Simulation summary

formula  symmetry  system  observed  functional  remark  result
PdNiSi2  Pmm2  -  -  HSEsol  -  calculated band-gap energy 0.0 eV
Li$_{4}$SrAs$_{2}$  R$\bar{3}$m, #166  -  -  DFT-LDA  -  hole conductivity effective mass (directional harmonic mean) 0.337 m_0
AgMgZn4  P-6  -  -  HSE06 hybrid DFT  -  calculated band-gap energy 0.0 eV
BaSrCa$_{2}$Sb$_{2}$O  I4mm, #107  -1.2% biaxial strain in the (001) plane  -  PBEsol0  without LO-TO splitting  top zone-centre optical mode 310 cm⁻¹
Rb$_{4}$SeTe  R$\bar{3}$m, #166  -2.4% biaxial strain in the (11-20) plane  -  GW (G0W0@r²SCAN)  -  calculated minimum vertical band gap 3.477 eV
CsLiHgSe2  I-4m2  -  -  GGA-PBEsol  -  CBM effective mass 0.14 m_0
Mn$_{2}$As$_{2}$O$_{7}$  C2/m, #12  -  volume 12.57 Å³/atom (295 K, diffraction)  GGA-PBEsol  not the ground state  average volume per atom 12 Å³/atom
Ta$_{3}$RuVN$_{5}$  P3m1, #156  -  -  HISS  doubtful: this method may have relaxed the cell to another structure than the given one  density of states within about 0.2 eV of the Fermi energy 0.325 states/eV per atom
Zr4Zn3In  P4/mmm  -  -  BEEF-vdW  -  average volume per atom 20 Å³/atom
Mg$_{2}$TeSe  P4/mmm, #123  -  -  GW (G0W0@r²SCAN)  -  calculated band-gap energy 1.9 eV
TaW6  R-3m  -  -  GFN1-xTB (tight binding)  -  C$_{44}$ 129.1 GPa; Poisson's ratio (Voigt–Reuss–Hill average) 0.296; longitudinal wave speed c$_{L}$ in a polycrystal 5.333 km/s; shear sound speed (polycrystalline) 2.868 km/s; θ$_{D}$^el 373.7 K
rock-salt InN  -  -1.6% biaxial strain in the (110) plane  unstrained InN (P63mc): volume 15.39 Å³/atom (diffraction)  PET-OMAD-S (machine-learned potential)  -  average volume per atom 12 Å³/atom
ScCu$_{4}$In  F$\bar{4}$3m, #216  -  -  PET-OMAD-S (machine-learned potential)  -  shear modulus (VRH average) 60.27 GPa; E$_{VRH}$ 154.9 GPa; C$_{11}$ 181.9 GPa; C$_{12}$ 88.99 GPa; C$_{44}$ 71.70 GPa; Poisson's ratio (Voigt–Reuss–Hill average) 0.285
SnGe$_{4}$C  I$\bar{4}$m2, #119  at 2 GPa  -  GGA-PBEsol  without LO-TO splitting  top zone-centre optical mode 474 cm⁻¹
layered LiRhO$_{2}$  R$\bar{3}$m, #166  -  -  r2SCAN meta-GGA  -  calculated minimum vertical band gap 1.870 eV
ZrPtS$_{3}$Te  P3m1, #156  +1% biaxial strain in the (0001) plane, other dimensions held  -  LDA (VWN)  doubtful: the gap is so narrow that the bands may be crossed or inverted  calculated minimum vertical band gap 0.511 eV